AgIn2 (R-3m)
functional: DFT (LDA)
density of states within about 0.2 eV of the Fermi level: 0.383 states/eV per atom
mean Fermi velocity: 11.53 10⁵ m/s

PNO (I212121)
functional: DFT (LDA)
volume: 12.2 Å³ per atom

orthorhombic Ba2Bi3 (Immm)
functional: DFT-PBEsol
volume: 37.5 Å³ per atom
measured: volume = 38.43 Å³/atom (293 K, diffraction)

C54 Al2Ru, under biaxial strain of -3% in the (001) plane
functional: DFT-r2SCAN
lattice constant a: 4.565 Å
lattice constant b: 7.740 Å
lattice constant c: 8.916 Å
density: 6.537 g/cm³
mean distance to the nearest neighbour: 2.559 Å
shortest distance from Ru to its first shell of neighbours: 2.559 Å
measured: Al2Ru (orthorhombic TiSi2 type, Fddd): a = 8.011, b = 4.716, c = 8.788 Å (ceramic, powder XRD, on the paper's own axes); unstrained Al2Ru (Fddd): density = 6.206 g/cm³ (X-ray)

tetragonal Au2Sc3Zn (P4/mmm)
functional: DFT-HSE06
lowest optical phonon at the zone centre (negative if imaginary): 56.54 cm⁻¹

monoclinic Al2GaN2P (Cm)
functional: DFT-HSE06
theoretical smallest direct gap: 0.917 eV

Sc2Pd2AgAu (Amm2)
functional: DFT-r2SCAN
lowest optical phonon at the zone centre (negative if imaginary): 22.41 cm⁻¹

tetragonal AgCdO4P (I-4)
functional: DFT-PBEsol
elastic constant C13: 64.23 GPa
elastic constant C33: 58.65 GPa
elastic constant C44: 13.16 GPa
Poisson's ratio (Hill average): 0.431
longitudinal speed of sound in a polycrystal: 4.018 km/s
transverse speed of sound in a polycrystal: 1.401 km/s

orthorhombic NSiVW (Pmm2)
functional: PET-MAD-S 1.6 (machine-learned potential)
formation energy: -0.34 eV per atom

trigonal RbScTe2 (P-3m1)
functional: DFT-PBEsol
hole mass (harmonic mean over directions): 0.262 m_e
shear modulus (Hill average): 18.76 GPa
Young's modulus (Hill average): 47.22 GPa
elastic constant C11: 55.54 GPa
elastic constant C12: 20.21 GPa

tetragonal Nb3Ta5 (P4/mmm)
functional: DFT-HSE06
remark: doubtful: it includes the strain energy of another functional's geometry
formation energy: 0.00 eV per atom

Hg2MnZnS2Se2 (P1)
functional: DFT (LDA)
magnetic moment: 0.00 μB per atom

SiGe (Imm2)
functional: DFT-HSE06
theoretical band gap: 0.73 eV
measured: Si0.5Ge0.5 (alloy, amorphous): optical gap = 1.45 eV (film, hydrogenated a-Si,Ge:H, about 50 at.% Ge, glow discharge, Tauc plot)

rhombohedral BaPdZn2 (R3m)
functional: DFT-r2SCAN
density of states within about 0.2 eV of the Fermi level: 0.556 states/eV per atom
mean Fermi velocity: 5.418 10⁵ m/s
Drude plasma energy (mean over directions): 5.030 eV
Drude plasma energy (in the basal plane): 5.703 eV
Drude plasma energy (along c): 3.292 eV
resistivity times mean free path, ρλ (mean over directions): 13.66 10⁻¹⁶ Ω m²

SrV2O6 (C2/m), at 6 GPa
functional: PET-MAD-S 1.6 (machine-learned potential)
volume: 12.2 Å³ per atom
measured: SrV2O6 (Pnma) at ambient pressure: volume = 12.49 Å³/atom (diffraction)

PtGeSi (P4/nmm)
functional: DFT-HSE06
remark: doubtful: it includes the strain energy of another functional's geometry
formation energy: -0.44 eV per atom

monoclinic Ge4S5Se3 (Pm)
functional: r2SCAN+D3(BJ)
remark: without LO-TO splitting
highest zone-center phonon: 386 cm⁻¹

tetragonal AgNPdSr2 (P4/mmm)
functional: DFT-HSE06
bulk modulus: 59 GPa

tetragonal LaLuNb2O8 (I-4)
functional: DFT-r2SCAN
remark: doubtful
hole mass (harmonic mean over directions): 1.923 m_e

TiAuIn2 (P4/mmm)
functional: HSE12s+SOC
density of states within about 0.2 eV of the Fermi level: 0.486 states/eV per atom
mean Fermi velocity: 5.089 10⁵ m/s

Sc2WN4 (Fddd)
functional: r2SCAN+D3(BJ)
theoretical smallest direct gap: 1.033 eV

Ba2RuH6 (Fm-3m)
functional: revTPSS
volume: 14.1 Å³ per atom

orthorhombic FePb2 (Fmmm)
functional: DFT-PBEsol
volume: 21.1 Å³ per atom

RhCu (P4/nmm)
functional: DFT-PBEsol
formation energy: 0.05 eV per atom

Ti5GaAl4 (P4/mmm)
functional: DFT-PBEsol
elastic constant C33: 183.3 GPa
elastic constant C44: 119.2 GPa
Poisson's ratio (Hill average): 0.250
longitudinal speed of sound in a polycrystal: 7.058 km/s
transverse speed of sound in a polycrystal: 4.076 km/s
elastic Debye temperature: 538.6 K

tetragonal Li2MnSe4Sn (I-4), under biaxial strain of -3% in the (001) plane
functional: DFT-HSE06
theoretical band gap: 2.49 eV
measured: unstrained Li2MnSe4Sn (orthorhombic): band gap = 2.03 eV

tetragonal As2Ru2Sr (I4/mmm)
functional: TPSS
density of states within about 0.2 eV of the Fermi level: 0.364 states/eV per atom

hexagonal Ag3Cu2La (P6/mmm)
functional: DFT-PBEsol
bulk modulus: 101 GPa

monoclinic Al3GaN3P (Cm), (010)-plane biaxial strain: +3%, cell clamped out of plane
functional: DFT-PBEsol
density of states within about 0.2 eV of the Fermi level: 0.075 states/eV per atom
energy relative to the unstrained cell: 21.95 meV/atom
mean in-plane stress, positive in tension: 8.441 GPa

monoclinic Ge2Mg2P3Sb (C2)
functional: DFT-PBEsol
electron effective mass: 0.19 electron masses

monoclinic AuGa2Mg4Pt3 (C2), under biaxial strain of +1% in the (001) plane
functional: DFT-HSE06
theoretical band gap: 0.00 eV

BaAl2O4 (P6322), +1.8% shear strain between [1-100] and [0001]
functional: rigid-ion Morse (force field)
energy relative to the unstrained cell: 0.205 meV/atom
shear stress: 0.212 GPa